YPd2B2C (I4/mmm): theory against experiment

### Superconducting temperature
| source | value | notes |
|---|---|---|
| isotropic Eliashberg theory in PBEsol | 20.8 K | calculated |
| anisotropic Eliashberg theory in PBEsol | 22.1 K | calculated |
| lab | 23 K | - |

### Lattice constant a
| source | value | notes |
|---|---|---|
| r²SCAN | 3.752 Å | calculated |
| GGA-PBE | 3.774 Å | calculated |
| GGA-PBEsol | 3.728 Å | calculated |
| lab | 3.76 Å | - |

### Band gap
| source | value | notes |
|---|---|---|
| MS2 | 0.00 eV | calculated |
| r²SCAN | 0.00 eV | calculated |
| LDA | 0.00 eV | calculated |
| GGA-PBE | 0.00 eV | calculated |
| GGA-PBEsol | 0.00 eV | calculated |
| r2SCAN-L | 0.00 eV | calculated |
| HSE12 | 0.00 eV | calculated |
| AM05 | 0.00 eV | calculated |
| LAK | 0.00 eV | calculated |
| PW91 | 0.00 eV | calculated |
| PBEsol+DMFT | 0.00 eV | calculated |
| AM05+SOC | 0.00 eV | calculated |
| HSE | 0.00 eV | calculated |
| lab | 0 eV | a metal, no gap |